DFT results

Within GGA-PBEsol, monoclinic NaO2Cl in C2/c, No. 15 (uniaxial strain ∥ [001]: +0.5%) is found to have an atomic volume of 15.1 Å3/atom. Within GGA-PBEsol, orthorhombic carborundum (SiC) in Imm2, No. 44 (external pressure of 8 GPa) is found to have an atomic volume of 10.8 Å3/atom. In experiments on SiC (R3m) at ambient pressure, the volume is 10.36 Å³/atom (diffraction). L12 VIr3 was studied in rVV10, where its atomic volume equals 14.4 Å3/atom. As measured, it has a volume of 13.85 Å³/atom (diffraction). monoclinic tin germanide (Sn7Ge) in Cm, No. 8 (external pressure of 6 GPa) was studied in GGA-PBEsol, where its atomic volume equals 29.9 Å3/atom.